Computed values

hexagonal ordered CaZnSi₀.₅Ge₀.₅ (P6̄m2) was studied in DFT-r2SCAN, where its cell volume per atom equals 21.3 Å³ per atom.
D1a MoNi₄ (biaxially strained by -1.5% in the (001) plane) was studied in DFT (LDA), where its DOS within ~0.2 eV of EF equals 1.020 states/eV per atom, its energy relative to the unstrained structure equals 5.224 meV/atom and its average in-plane stress (tensile positive) equals -4.958 GPa.
rhombohedral LiRhSSe (R3m) was studied in N12, where its ΔHf equals -0.63 eV per atom.
Within DFT-HSE06, monoclinic ordered Ga₀.₅Al₀.₅P₀.₂₅As₀.₇₅ (Cm) is found to have a calculated direct gap Eg,dir of 1.768 eV.
Fe3InAl2 (P4/mmm) was studied in PBEsol+SOC, where its DOS within ~0.2 eV of EF equals 1.084 states/eV per atom, its largest local magnetic moment (spin contribution) equals 1.974 μB and its largest absolute orbital contribution to an atom's magnetic moment equals 0.082 μB.
Experimentally, unstrained Ta2O5 (Amm2) has a band gap of 4.0 eV (powder, diffuse reflectance). Within DFT-HSE06, orthorhombic tantala (Cmmm) (shear strain of +3.6% between the [100] and [010] directions) is found to have a calculated direct gap Eg,dir of 4.307 eV.
tetragonal Ti₆Nb₂Pd₃Pt (I4mm) was studied in DFT-PBEsol (remark: doubtful: the cell and its end members may not have kept one structure), where its ΔE_mix vs. P4/mmm Ti₃NbPd₂ and P4/mmm Ti₃NbPt₂ equals -7.442 meV/atom.
Within DFT-PBEsol, tetragonal TiWRu₄Al₂ (P4/mmm) is found to have a second-order elastic constant C33 of 448.4 GPa, a second-order elastic constant C44 of 131.7 GPa, a νH of 0.275, a longitudinal wave speed cL in a polycrystal of 6.508 km s⁻¹, a shear sound speed (polycrystalline) of 3.629 km s⁻¹ and a Debye characteristic temperature from elastic data of 501.5 K.